LiBeP in P4/nmm, +0.5% biaxial strain in the (001) plane
functional: PBE
remark: without LO-TO splitting
ω_max(Γ): 615 1/cm

cubic ZnS, +0.5% uniaxial strain along [110]
functional: PBE
remark: without LO-TO splitting
ω_max(Γ): 261 1/cm
measured: unstrained ZnS (F-43m): highest zone-centre phonon 277.5 cm⁻¹ (16 K, Raman scattering)

NbBiCa2O6 in #25
functional: SevenNet-0 (machine-learned potential)
remark: without LO-TO splitting
ω_max(Γ): 778 1/cm

β-AlPt
functional: LAK
remark: without LO-TO splitting
ω_max(Γ): 210 1/cm

CeO in Fm-3m
functional: PBEsol
remark: without LO-TO splitting
ω_max(Γ): 377 1/cm

InC in P63/mmc
functional: r2SCAN
remark: without LO-TO splitting
ω_max(Γ): 489 1/cm

SnO, freestanding sheet, +4% biaxial strain in its plane
functional: PET-OMAD-S (machine-learned potential)
remark: without LO-TO splitting
ω_max(Γ): 432 1/cm

Cd2RuLi in #225, on the lattice of LiRuIn2
functional: PBE
remark: without LO-TO splitting
ω_max(Γ): 311 1/cm

anti-Ruddlesden–Popper Ca4As2O in I4/mmm, -1% uniaxial strain along [001]
functional: PBEsol
remark: without LO-TO splitting
ω_max(Γ): 427 1/cm

Ga2InSb2As in #8
functional: PET-MAD-S 1.6 (machine-learned potential)
remark: without LO-TO splitting
ω_max(Γ): 243 1/cm

Sc2GeSnO7 in Cm
functional: rigid-ion Morse (force field)
remark: doubtful: it relaxed to a cell whose proportions differ from the given one's by over 8%; without LO-TO splitting
ω_max(Γ): 970 1/cm

Al2Li3Pd3 in #25
functional: PET-OMat-S (machine-learned potential)
remark: without LO-TO splitting
ω_max(Γ): 455 1/cm

GaAlAs2 in P3m1
functional: PBEsol
remark: without LO-TO splitting
ω_max(Γ): 354 1/cm

PbSrSi2O6 in #123
functional: MACE-MPA-0 (machine-learned potential)
remark: without LO-TO splitting
ω_max(Γ): 629 1/cm

filled skutterudite Ru4LaAs12
functional: PET-OMAD-S (machine-learned potential)
remark: without LO-TO splitting
ω_max(Γ): 260 1/cm

HgCd2S2Se in #156
functional: LDA
remark: without LO-TO splitting
ω_max(Γ): 294 1/cm

wurtzite CdS, +1% uniaxial strain along [11-20]
functional: Stillinger-Weber (force field)
remark: without LO-TO splitting
ω_max(Γ): 382 1/cm
measured: CdS (F-43m): highest zone-centre phonon 246 cm⁻¹ (film, 4.1 nm, 100 K, in situ resonant Raman)

GeTiO4 in #186
functional: r2SCAN+D3(BJ)
remark: without LO-TO splitting
ω_max(Γ): 1058 1/cm

PNbS4 in #82
functional: MACE-MPA-0 (machine-learned potential)
remark: without LO-TO splitting
ω_max(Γ): 315 1/cm

ordered Ge0.25Si0.75 in #160, +2% biaxial strain in the (0001) plane
functional: PBE
remark: without LO-TO splitting
ω_max(Γ): 466 1/cm
measured: Ge0.25Si0.75 (diamond-type random alloy, Fd-3m): highest zone-centre phonon 502 cm⁻¹ (film, 300 K, Raman scattering)

ordered MgS0.5Te0.5 in #156, +2% biaxial strain in the (0001) plane, other dimensions held
functional: PBEsol
remark: without LO-TO splitting
ω_max(Γ): 348 1/cm

PtCu3 in Pm-3m
functional: PBE
remark: without LO-TO splitting
ω_max(Γ): 223 1/cm

ZrSiTe in #129, +1% biaxial strain in the (100) plane
functional: LDA
remark: without LO-TO splitting
ω_max(Γ): 337 1/cm

cubic antiperovskite PbCa3O, -1% uniaxial strain along [110]
functional: MACE-MPA-0 (machine-learned potential)
remark: without LO-TO splitting
ω_max(Γ): 255 1/cm

Ti3CN2 in #164, +0.5% biaxial strain in the (0001) plane
functional: PBE
remark: without LO-TO splitting
ω_max(Γ): 636 1/cm

ordered Si0.5Ge0.5 in #44, -2.25% biaxial strain in the (100) plane
functional: GFN1-xTB (tight binding)
remark: without LO-TO splitting
ω_max(Γ): 441 1/cm
measured: Si0.5Ge0.5 (diamond-type random alloy, Fd-3m): highest zone-centre phonon 490 cm⁻¹ (film, 300 K, Raman scattering)

AlNbN2 in #164
functional: PBE
remark: without LO-TO splitting
ω_max(Γ): 687 1/cm

CuCd2GaS4 in I-42m
functional: PBE
remark: without LO-TO splitting
ω_max(Γ): 306 1/cm

InAlO3 in P63/mmc
functional: PBEsol
remark: without LO-TO splitting
ω_max(Γ): 758 1/cm

RhMo in #166, +2% biaxial strain in the (0001) plane
functional: PET-OMAD-S (machine-learned potential)
remark: without LO-TO splitting
ω_max(Γ): 185 1/cm

Y2PF3 in #65
functional: PET-MAD-S 1.6 (machine-learned potential)
remark: without LO-TO splitting
ω_max(Γ): 506 1/cm

Fe3Ru3Sc2C2 in #115
functional: PBE
remark: without LO-TO splitting
ω_max(Γ): 705 1/cm